| Crystal | Space group | Case | measured | Theory | Remark | Result |
|---|---|---|---|---|---|---|
| orthorhombic bismuth(III) fluoride | - | - | BiF3 (Fm-3m): volume 12.10 Å³/atom (295 K, diffraction) | PET-OMAD-S (machine-learned potential) | - | volume 14 Å³ per atom |
| Mn-Ga-Sn compound Mn6GaSn | No. 187 | - | - | PBE | not the ground state | net magnetic moment 1.3 μB per atom |
| strontium calcium tantalum oxide (SrCaTa2O6) | No. 44 | - | - | r2SCAN | - | longest distance from Sr to its first shell of neighbours 3.157 Å |
| AgCuO4 | Amm2 | at 2.5 GPa | - | PET-MAD-S 1.6 (machine-learned potential) | - | volume 10 Å³ per atom |